Computed values

CaNpO6V (P21/c) was studied in r2SCAN+U, where its volume per atom equals 13.8 A^3/atom.
Within r²SCAN, Ag5F8In (I-4) is found to have a volume per atom of 13.2 A^3/atom.
When K2Te2 (P63/mmc) is measured, the volume is 42.70 Å³/atom (diffraction). Within r2SCAN+rVV10, β-K2Te2 is found to have a volume per atom of 40.6 A^3/atom.
Within r²SCAN, Ir2Ni2Rh (P-3m1) is found to have a volume per atom of 12.9 A^3/atom.